cubic GeSiSn2V12 (Fm-3, no. 202) | DFT (r2SCAN) | D(E) averaged from about 0.4 eV below to about 0.4 eV above E_F: 1.150 states/eV per atom
TiTa5NiPt (Pmm2) | optB86b-vdW (remark: doubtful: it includes the strain energy of another functional's geometry) | ΔE_f: -0.29 eV per atom
cubic NiReSn (P-43m, no. 215) | DFT (r2SCAN) | D(E) averaged from about 0.4 eV below to about 0.4 eV above E_F: 0.789 states/eV per atom | degree of spin polarisation around E_F: 5.02 % | largest local magnetic moment (spin contribution): 1.061 Bohr magnetons
SrCaNI (P-6m2), P3m1 order with 100% unlike pairs | PBEsol+D3 | calculated band gap: 2.15 eV
tetragonal MnPt5 (P4/mmm, no. 123) | OFR2 (remark: not the ground state) | ΔE_f: -0.17 eV per atom
cubic IrNi7 (Fm-3m, no. 225), uniaxial [001] strain of -1.5% | DFT (PBEsol) | D(E) averaged from about 0.2 eV below to about 0.2 eV above E_F: 1.797 states/eV per atom | degree of spin polarisation around E_F: -47.37 % | largest local magnetic moment (spin contribution): 0.775 Bohr magnetons | strain-induced change in total energy: 1.396 meV atom⁻¹ | uniaxial stress (tension positive): -2.615 GPa
tetragonal GaO2SSb (P4mm, no. 99) | MACE-MPA-0 (machine-learned potential) | cell volume per atom: 15.9 Å³ per atom
rhombohedral Al6As3GaSb4 (R3m, no. 160), +1.5% isotropic strain within the (0001) plane | PET-OMAD-S (machine-learned potential) | cell volume per atom: 26.9 Å³ per atom
monoclinic Ga9Mn3Y (C2/m, no. 12), uniaxial [001] strain of -1.5% | hybrid DFT (HSE06) | magnetization M: 0.71 μB/atom
beta-C2CuRb | hybrid DFT (HSE06) | cell volume per atom: 25.9 Å³ per atom; vs lab value: volume = 24.47 Å³/atom (diffraction)
TaTiMn4B2 (Amm2) | DFT (PBEsol) | longest B bond length in the first coordination shell: 2.518 Å
Fe7Al (I4/mmm) | hybrid DFT (HSE06) | magnetization M: 2.33 μB/atom
tetragonal CdK2Se4Si (I-42m, no. 121) | PET-MAD-S 1.6 (machine-learned potential) (remark: doubtful: the cell is unstable against strain in DFT) | isotropic shear modulus μ (Hill approximation): 5.71 GPa | aggregate Young's modulus Y (VRH): 16.06 GPa | elastic constant C11: 34.17 GPa | elastic constant C12: 27.56 GPa | elastic constant C13: 19.08 GPa | elastic constant C33: 60.53 GPa
SiPd2 (I4/mmm), +3.38% shear strain between [100] and [001] | PBEsol+DMFT | largest local d moment surviving at long times in the paramagnet: 0.000 Bohr magnetons | maximum equal-time d-shell moment: 0.716 Bohr magnetons | quasiparticle mass renormalization: 1.020
La4ZnNi3O10 (P-1) | hybrid DFT (HSE06) | magnetization M: 0.22 μB/atom
CoZn6Pd (P4/mmm), at 20 GPa | DFT (PBEsol) | D(E) averaged from about 0.2 eV below to about 0.2 eV above E_F: 0.451 states/eV per atom